Simulation summary

With r²SCAN, we obtain for L12 Ag₃In (remark: doubtful) a mean density of states in a window of roughly ±0.2 eV centred on E_F of 0.291 states/eV per atom.
With PBEsol, we obtain for GaPN2O (space group Cm) (-1.5% biaxial strain in the (001) plane) an energy relative to the unstrained structure of 5.945 meV atom⁻¹ and a mean in-plane normal stress in the tension-positive convention of -5.215 GPa.
Experimentally, unstrained TaNO (C2/m) has a band gap of 2.03 eV (powder, optical). Calculations on γ-TaNO (-0.8% [001] uniaxial strain) with PBEsol yield a calculated energy gap of 2.20 eV.
Calculations on Sr₃AuVO₆ (space group #167) with PBE+U yield a unit-cell edge length a of 9.584 Å and a lattice parameter c of 12.02 Å.